Task: estimate the DFT-r2SCAN result for Ga<sub>7</sub>Sb<sub>5</sub>Te<sub>3</sub> (space group R3m).
Answer: calculated band-gap energy 0.56 eV

Q: What does DFT-r2SCAN give for Co<sub>2</sub>ThAs<sub>2</sub> (space group P4/nmm) (remark: the magnetic order is undecided)?
A: The net magnetic moment μ is 0.00 μ_B/atom.

Task: estimate the DFT-PBE result for MgTe<sub>2</sub> (magnesium ditelluride) (space group Pnnm).
Answer: crystallographic density D<sub>x</sub> 5.00 g cm⁻³, decomposition energy (negative if stable) 44 meV/atom and cohesive energy E<sub>c</sub> 2.65 eV atom⁻¹

Q: What does DFT-PBE give for FeCu<sub>4</sub>S<sub>5</sub> (space group Cmc2<sub>1</sub>)?
A: The crystallographic density D<sub>x</sub> is 4.39 g cm⁻³, the decomposition energy (negative if stable) is 37 meV/atom, the cohesive energy E<sub>c</sub> is 3.68 eV atom⁻¹ and the density of states at the Fermi level is 0.64 per eV per atom.

Task: estimate the DFT-HSE06 result for CdNa<sub>4</sub>P<sub>2</sub> (space group R-3m).
Answer: calculated band-gap energy 1.43 eV

Task: estimate the the RPA on formation and cohesion (on PBEsol's orbitals) result for PtPdS<sub>2</sub> (space group Pmna).
Answer: compound formation energy from RPA total energies -0.41 eV atom⁻¹

Q: What does DFT-r2SCAN give for RuLaAsH (space group P4/nmm)?
A: The net magnetic moment μ is 0.00 μ_B/atom.

Q: What does DFT-r2SCAN give for ZnAlPSe (space group Pmn21)?
A: The enthalpy of formation is -0.75 eV atom⁻¹.

Q: What does DFT-HSE06 give for Li<sub>3</sub>H<sub>5</sub>N<sub>2</sub> (space group C2)?
A: The enthalpy of formation is -0.47 eV atom⁻¹.

Task: estimate the DFT-r2SCAN result for Ni<sub>3</sub>B<sub>4</sub> (space group Immm).
Answer: calculated band-gap energy 0.00 eV

Q: What does r2SCAN+rVV10 give for fluoroperovskite cesium calcium fluoride?
A: The average volume per atom is 18.1 Å3/atom.

Task: estimate the r2SCANh result for Ba<sub>3</sub>N<sub>6</sub>C<sub>2</sub> (space group C2/m).
Answer: calculated band-gap energy 1.17 eV

Task: estimate the DFT-r2SCAN result for Cu<sub>2</sub>PNS<sub>2</sub> (space group Cmc2<sub>1</sub>).
Answer: net magnetic moment μ 0.00 μ_B/atom

Task: estimate the DFT-PBE result for Ni<sub>3</sub>WP<sub>2</sub> (space group P2<sub>1</sub>/m).
Answer: enthalpy of formation -0.42 eV atom⁻¹

Task: estimate the DFT-r2SCAN result for Li<sub>2</sub>SiH<sub>6</sub> (space group P4<sub>2</sub>/mnm).
Answer: net magnetic moment μ 0.00 μ_B/atom

Q: What does DFT-r2SCAN give for PtCoLa<sub>2</sub>O<sub>6</sub> (space group R-3)?
A: The maximum local magnetic moment is 2.46 μB, the μ_0M_s is 0.00 T and the lowest energy among non-FM spin configurations, referenced to FM is -5 meV per magnetic atom.
Experiment gives PtCoLa2O6 (monoclinic double perovskite, P21/c) an ordered moment of 2.8 μB (for Co, 12 K, neutron powder diffraction).

Q: What does r2SCAN+U give for CoFe3Al2O8 (space group Imm2)?
A: The average volume per atom is 10.2 Å3/atom.

Task: estimate the DFT-PBE result for EuB<sub>2</sub>C<sub>2</sub> (space group I4/mcm).
Answer: crystallographic density D<sub>x</sub> 5.89 g cm⁻³, decomposition energy (negative if stable) -95 meV/atom, cohesive energy E<sub>c</sub> 6.41 eV atom⁻¹ and density of states at the Fermi level 0.28 per eV per atom

Q: What does PBE0 give for CuMn<sub>2</sub>Sb<sub>2</sub>O<sub>10</sub>H<sub>4</sub> (space group P2<sub>1</sub>/c)?
A: The calculated minimum direct energy gap is 3.28 eV and the crystallographic density D<sub>x</sub> is 5.30 g cm⁻³.

Q: What does DFT-PBE give for TaTi<sub>2</sub> (space group P-3m1)?
A: The enthalpy of formation is 0.08 eV atom⁻¹.

Q: What does r2SCAN+U give for Mg2MnWO6 (space group #146)?
A: The enthalpy of formation is -2.55 eV atom⁻¹.

Task: estimate the DFT-r2SCAN result for LiNiAsO4 (space group Imma).
Answer: enthalpy of formation -1.61 eV atom⁻¹

Task: estimate the evGW0 result for Li6AlP3 (space group Cm).
Answer: calculated band-gap energy 2.29 eV

Task: estimate the r2SCAN+rVV10 result for MgB2O(OH)6 (space group P42/n).
Answer: net magnetic moment μ 0.00 μ_B/atom

Q: What does DFT-r2SCAN give for Ni<sub>3</sub>K<sub>2</sub>S<sub>2</sub> (space group R-3m)?
A: The net magnetic moment μ is 0.29 μ_B/atom.

Task: estimate the r2SCAN+rVV10 result for Mn<sub>4</sub>ZnS<sub>5</sub> (space group P3m1).
Answer: crystallographic density D<sub>x</sub> 3.57 g cm⁻³, decomposition energy (negative if stable) 9 meV/atom and cohesive energy E<sub>c</sub> 4.16 eV atom⁻¹

Task: estimate the DFT-r2SCAN result for ZnFe<sub>2</sub>Y<sub>2</sub>Si<sub>3</sub> (space group Amm2).
Answer: shear elastic modulus 73 GPa and modulus of elasticity 180 GPa

Q: What does DFT-r2SCAN give for Rb2ZnO2 (space group Ibam)?
A: The net magnetic moment μ is 0.00 μ_B/atom.

Task: estimate the r2SCAN+U+rVV10 result for CdCl2-type manganese chloride.
Answer: enthalpy of formation -1.64 eV atom⁻¹
When it is measured, the formation enthalpy is -482.4 kJ/mol (298 K).

Task: estimate the DFT-r2SCAN result for MnAu2Zn (space group Fm-3m).
Answer: enthalpy of formation -0.28 eV atom⁻¹

Q: What does DFT-r2SCAN give for MnNbB<sub>4</sub> (space group Pbam)?
A: The average volume per atom is 8.5 Å3/atom.

Task: estimate the DFT-PBE result for Tl<sub>3</sub>Sm<sub>5</sub> (space group I4/mcm).
Answer: crystallographic density D<sub>x</sub> 9.36 g cm⁻³, decomposition energy (negative if stable) 3 meV/atom and density of states at the Fermi level 0.99 per eV per atom